r²SCAN predicts that Eu2CaH6 (P-6, No. 174) has a cell volume per atom of 12.8 A^3/atom. r²SCAN gives PbNa2Ge2O7 (C2/c, No. 15) a magnetic moment of 0.00 Bohr magnetons per atom. HSE gives PdSr2LiH5 (P4/mmm, No. 123) a cell volume per atom of 13.1 A^3/atom. r²SCAN+D4 gives heptasulfur monoxide (S7O) (Cc, No. 9) a cell volume per atom of 24.6 A^3/atom. r²SCAN predicts that ZrMg (Pm-3m, No. 221) has an E_form of 0.08 eV atom⁻¹. HSE gives CdP2 (I4122) a theoretical band gap of 1.39 eV. Experiment gives CdP2 (P43212) a band gap of 2.02 eV (single crystal, 293 K). r²SCAN predicts that V2ZrLi2O5 (C2/m, No. 12) has a cell volume per atom of 9.6 A^3/atom. r²SCAN gives ThO2 (Fm-3m) a mass density of 9.97 g/cm3, an energy above the lowest-energy combination of other phases of -367 meV per atom and an atomization energy per atom of 8.05 eV atom⁻¹. As measured, it has a density of 10 g/cm³ (face-centered cubic, 298 K, x-ray) and a cohesive energy of 8.022 eV per atom (heats of formation). r²SCAN gives Ni6GaGe2 (P-62m) a cell volume per atom of 11.6 A^3/atom. r²SCAN+U+rVV10 predicts that Fe5O3Br9 (Cm) has an E_form of -0.81 eV atom⁻¹. GGA-PBE gives TaCs3Te4 (R3c, No. 161) a cell volume per atom of 50.2 A^3/atom. r²SCAN gives Nb4MnS8 (P6_3/mmc, No. 194) a site magnetic moment (max.) of 4.08 Bohr magnetons, a magnetization of 0.18 T, an unsigned degree of spin polarisation at EF of 28 % and an energy by which FM order is favored over the best competing order of 19 meV per magnetic atom. In experiments on it, the saturation moment per atom is 0.3231 μB (2H-NbS2 intercalate with 2a x 2a Mn superstructure, single crystal, 2 K, SQUID-VSM magnetometry). In experiments on Mn0.25NbS2 (alloy), the ordered moment is 3.4 μB (for Mn, 4.2 K). r²SCAN+U predicts that Fe2CaNa2O5 (C2, No. 5) has a site magnetic moment (max.) of 4.03 Bohr magnetons, a magnetization of 0.00 T and an energy by which FM order is favored over the best competing order of -30.1 meV per magnetic atom. r²SCAN predicts that LiK2BO3 (C2, No. 5) has a cell volume per atom of 13.5 A^3/atom. In experiments on it, the volume is 13.66 Å³/atom (diffraction). r²SCAN+U predicts that Ba2FeO4 (Cmce) has an energy above the lowest-energy combination of other phases of -39 meV per atom. r²SCAN+rVV10 predicts that HoRbS2 (R-3m, No. 166) has a cell volume per atom of 26.6 A^3/atom. Experimentally, it has a volume of 26.87 Å³/atom (293 K, diffraction). HSE gives strontium dichromate (SrCr2O7) (P4_2/nmc, No. 137) a theoretical band gap of 3.92 eV. r²SCAN+rVV10 gives Rb2Te3 (Pnma, No. 62) a B0 of 16 GPa. r²SCAN+rVV10 gives AgZrCl7 (C2/m) a site magnetic moment (max.) of 0.60 Bohr magnetons, a magnetization of 0.00 T and an energy by which FM order is favored over the best competing order of -2 meV per magnetic atom. r²SCAN predicts that RhNi3Zr4 (Amm2, No. 38) has a magnetic moment of 0.00 Bohr magnetons per atom. PBE0 gives CuCsF3 (Pbcn, No. 60) an electronic band gap at the PBE0 level of 5.66 eV. GGA-PBE predicts that Ir2BaP2 (I4/mmm, No. 139) has a mass density of 9.60 g/cm3, an energy above the lowest-energy combination of other phases of -65 meV per atom, an atomization energy per atom of 5.57 eV atom⁻¹ and a density of states at the Fermi level of 0.53 per eV per atom. r²SCAN predicts that Pb3Zr5 (P6_3/mcm, No. 193) has a cell volume per atom of 23.6 A^3/atom. In the lab, it shows a volume of 23.04 Å³/atom (diffraction). r²SCAN+rVV10 predicts that Cd3RhNa (P-3m1, No. 164) has a cell volume per atom of 21.9 A^3/atom.